1. MoRuP in P-62m, (10-10) surface, 10.5 Å film: PBE calculated band gap 0.00 eV [measured: bulk MoRuP (Pnma): band gap 0 eV (a metal, no gap)]
2. Lu₂O₇Zr₂ pyrochlore: PBEsol calculated band gap 2.20 eV
3. Ag₃CuO₂ in R3̄m, rhombohedral: HSE06 calculated band gap 1.25 eV
4. Al₄Ga₂InO₁₂Sc in P1, triclinic: r2SCAN calculated band gap 3.92 eV
5. Mo₃ReS₅Te₃ in Cm, monoclinic: PBEsol calculated band gap 0.00 eV
6. MgLuYAl in F-43m, (110) surface, 10.2 Å film: PBEsol calculated band gap 0.00 eV
7. gallium sesquisulfide in Imm2, orthorhombic, (100) facet, 12.6 Å film: HSE06 calculated band gap 3.09 eV [measured: bulk Ga2S3 (Cc): band gap 2.8 eV]
8. HgZnSe2O8 in Pm: HSE06 calculated band gap 3.20 eV
9. ReTe2 in Pa-3, (001) surface, 6.5 Å film: optB88-vdW calculated band gap 0.00 eV
10. SSe₇Si₃Sn in P1, triclinic: HSE06 calculated band gap 2.89 eV
11. Mo₂W in Fmmm, orthorhombic, (010) facet, 11.2 Å film: PBEsol calculated band gap 0.00 eV
12. diamond-cubic Ge in Fd-3m, (110) surface, 4.0 Å film, hydrogen-capped: BLYP (remark: doubtful) calculated band gap 1.76 eV
13. zirconium oxide, (010)-oriented film, about 8 Å thick, with Hf for the outermost Zr: HSE06@PBE calculated band gap 3.49 eV
14. ordered W₀.₅Mo₀.₅Se₂ in Pmma, orthorhombic, 2D sheet, 1 layer: r²SCAN+rVV10 calculated band gap 1.59 eV [measured: W0.5Mo0.5Se2 (monolayer, P63/mmc): optical gap 1.65 eV (monolayer, 12 K, photoluminescence)]
15. Al₂As₃Ga in Cmc2₁, orthorhombic: LDA calculated band gap 1.23 eV
16. B2 AuY: revPBE calculated band gap 0.00 eV
17. lithium gallium sulfide in C2, monoclinic: LDA calculated band gap 1.23 eV [measured: LiGaS2 (Pna21): band gap 4.15 eV]
18. orthorhombic nickel germanide, (010) facet, 5.1 Å film: PBEsol calculated band gap 0.00 eV
19. CsHgSe₃Y in Cmcm, orthorhombic, (110) facet, 8.1 Å film: HSE06@PBE calculated band gap 3.08 eV [measured: bulk CsHgSe3Y (orthorhombic, Cmcm): band gap 2.54 eV (single crystal, (001) face, measured on (001) crystal face)]
20. β-silicon nitride in P6₃/m, hexagonal: HSE06 calculated band gap 5.81 eV [measured: Si3N4 (amorphous): band gap 5.0 eV (298 K)]
21. HfO2 in Pca21, (100) surface, 7.8 Å film: HSE06@PBE calculated band gap 5.93 eV [measured: bulk HfO2 (monoclinic, P21/c): band gap 5.7 eV]
22. CaCdSe₈Y₄ in F4̄3m, cubic: LDA calculated band gap 1.11 eV
23. BaSr3Sn4O12 in P-42m: PBE calculated band gap 1.38 eV
24. LaNbO₈TaY in P2, monoclinic: HSE06@PBE calculated band gap 5.49 eV
25. ordered Hf₀.₅Zr₀.₅O₂ in P2₁/c, monoclinic, (001) facet, 5.3 Å film: HSE06@PBE calculated band gap 5.36 eV
26. NbS₄V in Pm, monoclinic, 2D sheet, 1 layer: LDA calculated band gap 0.00 eV
27. ordered Ga₀.₆Al₀.₄As in Imm2, orthorhombic, (100) facet, 4.1 Å film: HSE06@PBE calculated band gap 2.38 eV [measured: Ga0.6Al0.4As (alloy, F-43m): band gap 1.92 eV (film, 296 K, band-edge photoluminescence peak energy, composition by AES)]
28. NaLiSiH6 in F-43m, (110) surface, 10.0 Å film: HSE06@PBE calculated band gap 2.88 eV
29. B₃NP₂ in Cmcm, orthorhombic: HSE06 calculated band gap 0.26 eV
30. SSeSn in Cm, monoclinic: GLLB-SC calculated band gap 1.43 eV [measured: SSeSn (alloy, P-3m1): band gap 1.59 eV (nanostructure, diffuse reflectance)]
31. CuPt-ordered In₀.₅Ga₀.₅P in R3m, rhombohedral, (112̄0) facet, 4.1 Å film: PBE0@PBE calculated band gap 3.32 eV [measured: bulk In0.5Ga0.5P (CuPt-ordered, R3m): band gap 1.85 eV (298 K, ordered alloy, smallest gap observed)]
32. MgZn2Te3 in P3m1: HSE06@PBE calculated band gap 2.16 eV